First-principles data

We ran PET-OMAD-S (machine-learned potential) on V2MoRu (P4/mmm) and found that its C44 is 86.03 GPa, its Poisson's ratio from the Hill-averaged bulk and shear moduli is 0.309, its speed of sound (longitudinal, polycrystalline) is 6.406 km s⁻¹, its vt (polycrystal) is 3.368 km s⁻¹ and its ΘD (elastic) is 470.9 K. When CsLi2SeCl (I4mm) is calculated with DFT-LDA (remark: doubtful), the reciprocal of the direction-averaged inverse hole effective mass is 1.425 m0. We ran PET-MAD-S 1.6 (machine-learned potential) on MgZn4Se3Te2 (R3m) (remark: without LO-TO splitting) and found that its highest-frequency Γ mode without LO–TO splitting is 301 cm^-1. When Si4GeSn3 (Pmm2) ((010) plane strained biaxially by +0.8%) is calculated with DFT (PBEsol), the density of electronic states g(E) within roughly 0.2 eV on either side of the Fermi level is 0.056 states/eV per atom, the total energy per atom referenced to zero strain is 1.385 meV per atom and the mean in-plane stress (negative in compression) is 1.081 GPa. As measured, FeSbO4 (rutile, P42/mnm) has a density of 6 g/cm³ (powder). When FeSbO4 (Cmmm) is calculated with DFT (r2SCAN), the a is 6.472 Å, the unit-cell parameter b is 6.706 Å, the c-axis lattice parameter is 3.077 Å, the density ρ is 6.009 g/cm3, the average nearest-neighbor distance ⟨dNN⟩ is 1.982 Å and the mean Sb–neighbor distance (6 nearest neighbors) is 1.992 Å. We ran GFN1-xTB (tight binding) on CuBr3 (R-3m) (remark: without LO-TO splitting) and found that its highest-frequency Γ mode without LO–TO splitting is 206 cm^-1. We ran DFT-LDA on Ga2AlSb3 (I-4m2) and found that its computed bandgap is 0.18 eV. We ran DFT (r2SCAN) on TaNbPd4 (C2/m) and found that its volume is 15.6 Å^3/atom. When δ-WN (P-6m2) (+0.75% shear strain between [0001] and [1-100]) is calculated with mBEEF, the density of electronic states g(E) within roughly 0.2 eV on either side of the Fermi level is 0.477 states/eV per atom, the average band velocity magnitude at EF is 7.553 10⁵ m/s, the total energy per atom referenced to zero strain is 0.279 meV per atom and the shear stress component is 0.932 GPa. We ran hybrid DFT (HSE06) on LuTaN2 (P63/mmc) and found that its modulus of rigidity (Hill average) is 202.0 GPa, its Hill-averaged Young's modulus is 488.1 GPa, its C11 is 541.9 GPa, its C12 is 150.2 GPa, its C13 is 137.9 GPa and its C33 is 573.3 GPa. When YPt4In (F-43m) is calculated with r²SCAN+rVV10, the density of electronic states g(E) within roughly 0.2 eV on either side of the Fermi level is 0.538 states/eV per atom. We ran DD-PBE0 on ZrAuGa (F-43m) (+1.5% uniaxial strain along [001]) and found that its computed minimum direct band gap is 0.713 eV. When A15 Ti3Pd is calculated with hybrid DFT (HSE06), the density of electronic states g(E) within roughly 0.2 eV on either side of the Fermi level is 0.683 states/eV per atom. When SrSiAs2 (I-42d) is calculated with DFT (PBEsol) (remark: doubtful), the static dielectric constant ε0 is 19.1. We ran mBEEF on NbVMo2 (F-43m) and found that its computed bandgap is 0.00 eV. When BaNa2La (P4/mmm) is calculated with DFT (r2SCAN) (remark: without LO-TO splitting), the highest-frequency Γ mode without LO–TO splitting is 131 cm^-1. We ran DFT (PBEsol) on K2LuInO4 (P2/m) and found that its static dielectric constant ε0 is 12.9. We ran rMS-RPBEl on YIn2AlN4 (Pm) and found that its volume is 15.0 Å^3/atom. We ran AK13 on BaCaZnSb2 (Cmc21) (on the lattice of BaCaZnBi2) and found that its computed minimum direct band gap is 1.015 eV. We ran CHGNet 0.3.0 (machine-learned potential) on NaLiCdTiO4 (I-4) ((001) plane strained biaxially by -3%) and found that its volume is 13.9 Å^3/atom. We ran DFT (PBEsol) on LaNiO4 (P-1) (-2% uniaxial strain along [001]) and found that its density of electronic states g(E) within roughly 0.2 eV on either side of the Fermi level is 0.515 states/eV per atom, its spin polarisation near the Fermi level is -79.88 %, its largest local magnetic moment (spin contribution) is 0.516 Bohr magnetons, its total energy per atom referenced to zero strain is 1.296 meV per atom and its uniaxial tensile stress (negative in compression) is -1.576 GPa. When CsHO (Cmc21) ((001) plane strained biaxially by -1.5%) is calculated with r²SCAN+D3(BJ), the lowest zone-centre optic mode frequency (negative when imaginary) is 60.78 cm^-1, the average ε∞ is 2.836 and the long-wavelength refractive index n∞ averaged over polarisation directions is 1.684. We ran DFT (r2SCAN) on AgSc2AsSe2 (I-4m2) (+3% uniaxial strain along [100], other dimensions held) and found that its total energy per atom referenced to zero strain is 5.608 meV per atom and its uniaxial tensile stress (negative in compression) is 2.133 GPa. Experiment gives AsP (alloy, Cmce) at ambient pressure a band gap of 0.23 eV (FTIR absorption). When AsP (P-3m1) (pressure: 6 GPa) is calculated with rVV10, the computed bandgap is 0.00 eV.